tetragonal CuO (cupric oxide) (P42/mmc, no. 131), pressure: 4 GPa by vdW-DF-cx -> density of states within about 0.2 eV of the Fermi level 0.567 states/eV per atom, mean Fermi velocity 2.915 10⁵ m/s
orthorhombic KSbCrO3 (Imm2, no. 44) by DFT-HSE06 -> net moment 0.58 μB per atom
trigonal Al2InGa3As6 (P31m, no. 157) by DFT-r2SCAN (remark: without LO-TO splitting) -> top optical phonon 366 cm⁻¹
Sc2Ni2SnS (R3m), +2% biaxial strain in the (0001) plane, other dimensions held by DFT-PBEsol -> mean distance to the nearest neighbour 2.459 Å, shortest distance from S to its first shell of neighbours 2.336 Å, longest distance from S to its first shell of neighbours 3.011 Å
GaAlNP (P3m1) by DFT-PBE -> volume 15.7 Å³ per atom
orthorhombic In7AlAs8 (Pmm2, no. 25), +3% (001) biaxial strain by DFT-HSE06 -> computed band gap 0.33 eV
Na2BaFe4F12 (Cm) by DFT-r2SCAN -> computed gap between filled and empty bands at the mesh's k-points, which can be wider than the band gap (0 if under 0.1 eV) 1.05 eV
NaBiO2 (C2/c), -1.5% uniaxial strain along [001] by DFT-PBE -> mean electron mass 0.42 electron masses
cubic Na3LiBr4 (P-43m, no. 215) by PW91 -> shear modulus (Hill average) 3.39 GPa, Young's modulus (Hill average) 9.45 GPa, elastic constant C11 17.42 GPa, elastic constant C12 13.87 GPa, elastic constant C44 5.21 GPa
hexagonal Zn2SSe (P63mc, no. 186) by HSE06@PBE -> computed band gap 2.38 eV
rutile-type calcium bromide by DFT-PBE -> mean electronic relative permittivity 3.198, long-wavelength refractive index (mean over directions) 1.788, birefringence (extraordinary less ordinary index) 0.027
GdCu5 (P6/mmm), +1% uniaxial strain along [11-20] by DFT-PBEsol -> volume 14.5 Å³ per atom [lab value: unstrained GdCu5 (P6/mmm): volume 14.96 Å³/atom (diffraction)]
cubic Nb (niobium) (Im-3m, no. 229) by WC -> density of states within about 0.2 eV of the Fermi level 1.532 states/eV per atom, mean Fermi velocity 5.554 10⁵ m/s
rhombohedral MgZnTe2 (R3m, no. 160) by RPBE (remark: doubtful: it includes the strain energy of another functional's geometry) -> energy of formation -0.68 eV per atom
orthorhombic lithium indium diselenide, (010) plane strained biaxially by -3%, remaining dimensions unchanged by WC -> hole mass (harmonic mean over directions) 0.462 m_e, energy relative to the unstrained cell 11.76 meV/atom, mean in-plane stress, positive in tension -2.529 GPa
double perovskite Ba2ScTaO6, P4/mmm-type order, 100% pairs of dissimilar atoms by SCAN (remark: doubtful: it includes the strain energy of another functional's geometry) -> energy of formation -3.56 eV per atom
MgSiO3 (R3c), +2.4% biaxial strain in the (0001) plane, other dimensions held by PBE0@PBE -> computed band gap 6.92 eV [lab value: unstrained MgSiO3 (enstatite, Pbca): band gap 8.8 eV (300 K, normal-incidence specular reflectance)]
monoclinic ZrCl4 (zirconium tetrachloride) (P2/c, no. 13), pressure: 2 GPa by DFT (LDA) -> computed smallest direct gap 2.999 eV
orthorhombic WMo3Te8 (Pmm2, no. 25) by HSE06@PBE -> computed band gap 1.11 eV
CaH2O2 (P-3m1), +1.5% biaxial strain in the (0001) plane, other dimensions held by PBE+D3(BJ) -> mean electron mass 0.49 electron masses
cubic AuSn2 (Fm-3m, no. 225) by WC -> volume 25.0 Å³ per atom [lab value: AuSn2 (Pbca): volume 23.72 Å³/atom (diffraction)]
CdZnTe2 (P3m1), at 1.5 GPa by DFT-PBEsol -> hole mass (harmonic mean over directions) 0.201 m_e
orthorhombic Ce2HfO6 (Immm, no. 71) by MACE-MPA-0 (machine-learned potential) (remark: without LO-TO splitting) -> top optical phonon 568 cm⁻¹
tetragonal Cd2SeS (P-4m2, no. 115), uniaxial [100] strain of +1% by CHGNet 0.3.0+D3(BJ) (machine-learned potential) -> energy relative to the unstrained cell 0.152 meV/atom, uniaxial stress, positive in tension 0.161 GPa